{"formula": "cubic spinel V₂MgO₄", "case": "+2% biaxial strain parallel to (001)", "xc": "PBEsol", "remark": "not the ground state", "DOS within ~0.4 eV of EF [states/eV per atom]": 0.618, "spin polarization near the Fermi level [%]": 77.35, "maximum spin magnetic moment on a single atom [μB]": 1.531, "strain-induced change in total energy [meV per atom]": 3.087, "mean in-plane stress (negative in compression) [GPa]": 1.773, "experimental value": "V2MgO4 (Fd-3m): ordered moment = 0.47 μB (for V, the component along c, at a low temperature, by neutron diffraction, on a single crystal)"}
{"formula": "GaP₂", "sg": "Pa-3", "xc": "r2SCAN", "remark": "doubtful", "DOS within ~0.4 eV of EF [states/eV per atom]": 0.402}
{"formula": "Ta4AlGa3B4", "sg": "Cm", "xc": "r2SCAN", "DOS within ~0.4 eV of EF [states/eV per atom]": 0.318, "highest phonon frequency at q = 0 for the cell used in the calculation [cm⁻¹]": 850.1, "energy of mixing ΔE_mix (reference states: TaAlB and TaGaB, both in space group Cmcm) [meV per atom]": -0.974}
{"formula": "Co₄ScMg", "sg": "F-43m", "xc": "OFR2", "DOS within ~0.4 eV of EF [states/eV per atom]": 1.001, "spin polarization near the Fermi level [%]": -57.60, "maximum spin magnetic moment on a single atom [μB]": 1.381}
{"formula": "TaNbW2B2", "sg": "Pm", "xc": "r2SCAN", "DOS within ~0.4 eV of EF [states/eV per atom]": 0.353, "highest phonon frequency at q = 0 for the cell used in the calculation [cm⁻¹]": 743.6}
{"formula": "L10 MnIr", "xc": "HSE06", "DOS within ~0.4 eV of EF [states/eV per atom]": 0.784, "maximum spin magnetic moment on a single atom [μB]": 4.192}
{"formula": "Sn₄Ag", "sg": "Ccce", "xc": "r2SCAN", "DOS within ~0.4 eV of EF [states/eV per atom]": 0.440, "highest phonon frequency at q = 0 for the cell used in the calculation [cm⁻¹]": 135.6}
{"formula": "Ni₄Ca₃SrC₄", "sg": "I-42m", "xc": "v2-sregTM", "DOS within ~0.4 eV of EF [states/eV per atom]": 0.431}